{"compound": "GdLiMgN2", "space_group": "P2/m", "method": "DFT-HSE06", "calculated Eg^dir [eV]": 2.37, "calculated energy gap including spin-orbit interaction [eV]": 2.16}
{"compound": "K5Mo4O16Sb", "space_group": "P-1", "method": "DFT-r2SCAN", "calculated Eg^dir [eV]": 3.63}
{"compound": "Y3AlO6", "space_group": "Cmc21", "method": "DFT-HSE06", "calculated Eg^dir [eV]": 6.24}
{"compound": "Ge3O8Pb", "space_group": "P-3m1", "method": "DFT-HSE06", "calculated Eg^dir [eV]": 2.83, "calculated energy gap including spin-orbit interaction [eV]": 2.68}
{"compound": "O8VYZr2", "space_group": "I-42m", "method": "DFT-HSE06", "calculated Eg^dir [eV]": 4.00}
{"compound": "Al3CoMg2O8", "space_group": "R-3m", "method": "DFT-HSE06", "calculated Eg^dir [eV]": 4.70}
{"compound": "Be3S2Se", "space_group": "Cc", "method": "DFT-HSE06", "calculated Eg^dir [eV]": 4.01, "calculated energy gap including spin-orbit interaction [eV]": 3.69, "volumetric mass density [g/cm^3]": 3.11, "energy relative to the most stable decomposition products [meV atom⁻¹]": 10}
{"compound": "CdS4Zn3", "space_group": "Pmn2_1", "method": "DFT-HSE06", "calculated Eg^dir [eV]": 3.06, "calculated energy gap including spin-orbit interaction [eV]": 3.04, "measured": "Cd0.25Zn0.75S (alloy, P63mc): band gap = 3.2 eV (film, optical absorption)"}
{"compound": "As4CdIn4Te", "space_group": "I-4", "method": "r2SCAN+rVV10", "calculated Eg^dir [eV]": 0.26}
{"compound": "Ta2O5", "space_group": "P6/mmm", "method": "DFT-HSE06", "calculated Eg^dir [eV]": 4.50, "calculated energy gap including spin-orbit interaction [eV]": 3.84, "volumetric mass density [g/cm^3]": 5.09, "energy relative to the most stable decomposition products [meV atom⁻¹]": 94, "measured": "Ta2O5 (Amm2): band gap = 4.0 eV (powder, diffuse reflectance); Ta2O5 (phase not stated): density = 8.2 g/cm³ (given as specific gravity)"}
{"compound": "Sr3SiN3", "space_group": "R-3", "method": "DFT-HSE06", "calculated Eg^dir [eV]": 0.68}
{"compound": "Ba3HfO5", "space_group": "I4/mcm", "method": "DFT-HSE06", "calculated Eg^dir [eV]": 4.21}